Computed values

Ge$_{2}$HfSi$_{2}$Ta$_{3}$ (Pm) / DFT-PBE / density: 11.60 g cm⁻³ / mean nearest-neighbour distance: 2.588 Å / cell length a: 5.084 Å / lattice parameter b: 3.960 Å / lattice parameter c: 6.560 Å / angle between the a and c axes of the conventional cell: 90.68 °
AsGaNSb (Pm) / DFT-PBEsol / D(E) averaged from about 0.4 eV below to about 0.4 eV above E$_{F}$: 0.221 states/eV per atom
NiZnSiO4 (Pnma) / DFT-r2SCAN / net spin moment: 0.0 μ_B/atom
Al$_{2}$LaO$_{6}$Y (P4/mmm), under 4.5 GPa / DFT-PBEsol / V/N: 10 Å³ per atom
Al$_{2}$BInSb$_{4}$ (P3m1) / SCAN (remark: doubtful: it includes the strain energy of another functional's geometry) / formation energy per atom: 0.1 eV atom⁻¹
Hg$_{2}$SeTe$_{2}$Zn (I-4m2) / SevenNet-l3i5 (machine-learned potential) / formation energy per atom: -0.3 eV atom⁻¹
lutetium nickel borocarbide (I4/mmm), (001) in-plane biaxial strain of -1.5% / CHGNet 0.3.0 (machine-learned potential) / strain energy per atom: 3.216 meV atom⁻¹ / average in-plane stress (σ$_{xx}$ + σ$_{yy}$)/2 (tensile > 0): -2.948 GPa
AlS$_{6}$Ti$_{2}$Tl (Pmm2) / DFT-PBE (remark: doubtful: it relaxed to a cell whose proportions differ from the given one's by over 8%) / electron effective mass: 1.19 m0
NdMn<sub>2</sub>Si<sub>2</sub> (I4/mmm), [001] axis strained uniaxially by -1% / DFT-r2SCAN / net spin moment: 1.5 μ_B/atom; vs experiment: unstrained NdMn2Si2 (ThCr2Si2 type, I4/mmm): saturation moment per atom = 1.03 μB (powder, 4.2 K, at 20 kOe, Faraday method)
iridium / PET-MAD-S 1.6 (machine-learned potential) / V/N: 14 Å³ per atom; vs experiment: volume = 14.15 Å³/atom (diffraction)
half-Heusler GeNiTi / DFT-PBE / B$_{0}$: 145 GPa
Cd$_{3}$Se$_{2}$Te (P3m1), (0001) in-plane biaxial strain of +3% / GW (G₀W₀@PBE) / calculated energy band gap: 0.7 eV
Al$_{3}$As$_{2}$P (I-4m2), uniaxial [100] strain of -2.25% / HSE06@PBE / calculated lowest direct band-gap energy E$_{dir}$: 2.410 eV
γ′-Ni3Al (Pm-3m) / DFT-PBEsol / V/N: 11 Å³ per atom
Al$_{4}$MoTi (F222) / DFT-PBE / V/N: 16 Å³ per atom
Ba3Pb3Ta4S16 (C2/m) / DFT-PBEsol / ⟨d⟩ from the Ta site to its 4 NNs: 2.263 Å
Al$_{2}$N$_{3}$Y (Cm) / GLLB-SC / calculated lowest direct band-gap energy E$_{dir}$: 4.301 eV
Hf$_{2}$S$_{5}$SeTa (Cm) / PBE+D3(BJ) / cell length a: 13.21 Å / lattice parameter b: 3.509 Å / lattice parameter c: 8.416 Å / density: 6.880 g cm⁻³ / mean nearest-neighbour distance: 2.503 Å / angle between the a and c axes of the conventional cell: 106.0 °
AlGaMgO$_{4}$ (R3m), (11-20) plane strained biaxially by +2.4%, remaining dimensions unchanged / r2SCAN+D3(BJ) / calculated energy band gap: 3.3 eV
Mo4SeTe7 (Pm) / vdW-DF-C09 / reciprocal of the direction-averaged inverse hole effective mass: 1.794 m0
Al$_{2}$InO$_{6}$Sc (R3), (11-20) plane strained biaxially by +2%, remaining dimensions unchanged / DFT-PBEsol / calculated lowest direct band-gap energy E$_{dir}$: 3.423 eV
YGa2N3 (P3m1) / DFT-r2SCAN (remark: without LO-TO splitting) / highest phonon wavenumber at q = 0 (without LO–TO splitting): 718 1/cm
magnesium monoxide / DFT-PBE / reciprocal of the direction-averaged inverse hole effective mass: 0.853 m0
VO2(B) (C2/m), +0.8% biaxial strain in the (001) plane / DFT-PBE / net spin moment: 0.3 μ_B/atom